Computed values

PdBeAs (space group No. 216) was studied in r2SCAN meta-GGA, where its V/N equals 15.3 Å^3/atom. CoF2·2H2O (space group Imm2) was studied in r²SCAN+U+rVV10, where its computed VBM–CBM gap equals 3.83 eV. Within r2SCAN meta-GGA, MnAs2 (space group No. 140) is found to have a magnetic moment per atom of 0.67 μB/atom. In the lab, CuV2O6 (triclinic, P-1) shows an ordered moment of 0.7 μB (for Cu, 0 K, powder neutron diffraction with NMR extrapolation). CuV2O6 (space group No. 98) was studied in r²SCAN+U, where its max. atomic moment equals 0.66 μ_B, its volume magnetization μ_0M equals 0.04 T and its energy of the lowest non-ferromagnetic order relative to the ferromagnetic state equals 1 meV per magnetic atom. When Sc5Ga3 (P63/mcm) is measured, the formation enthalpy is -475 kJ/mol (give or take 0.021, by high-temperature direct synthesis calorimetry). Within r2SCAN meta-GGA, Sc5Ga3 (space group No. 166) is found to have an E_f of -0.50 eV/atom. AcAuN (space group No. 14) was studied in r²SCAN+rVV10, where its density equals 11.13 g/cc, its formation energy with respect to competing phases equals 95 meV atom⁻¹, its E_coh equals 5.04 eV/atom and its total density of states (TDOS) at E_F equals 0.03 per eV per atom. Within r2SCAN meta-GGA, Ca3Al2O6 (space group No. 139) is found to have a magnetic moment per atom of 0.00 μB/atom. As2O3 (space group No. 14) was studied in GGA-PBE, where its magnetic moment per atom equals 0.00 μB/atom. In the lab, LiH2PO4 (Pna21) shows a formation enthalpy of -1586.6 kJ/mol (298 K). Within r²SCAN+D4, LiH2PO4 (space group Pc) is found to have an E_f of -1.95 eV/atom. Within r²SCAN+rVV10, Mg(BF4)2 (space group P-3m1) is found to have a V/N of 10.1 Å^3/atom. TlV2O5 (space group No. 85) was studied in HSE06 hybrid DFT, where its computed smallest direct gap equals 3.09 eV. Within GGA-PBE, Mn3IrN (space group No. 115) is found to have a density of 10.73 g/cc, a formation energy with respect to competing phases of 9 meV atom⁻¹, an E_coh of 5.15 eV/atom and a total density of states (TDOS) at E_F of 0.53 per eV per atom. PuNbC2 (space group I41/amd) was studied in r2SCAN meta-GGA, where its density equals 11.27 g/cc, its formation energy with respect to competing phases equals 89 meV atom⁻¹, its E_coh equals 6.60 eV/atom and its total density of states (TDOS) at E_F equals 0.57 per eV per atom. Within r²SCAN+rVV10, antiperovskite Ca3PbO is found to have a rigidity modulus of 52.1 GPa and an E-modulus of 121 GPa. EuClF (space group No. 189) was studied in r²SCAN+U, with Eu²⁺ and U = 5 eV, where its lowest-lying empty 4f level position calculated with r2SCAN + Hubbard U equals 13.3 eV and its highest filled 4f level in r2SCAN+U equals 2.9 eV. Within r2SCAN meta-GGA, CsNaO (space group No. 129) is found to have a V/N of 21.4 Å^3/atom.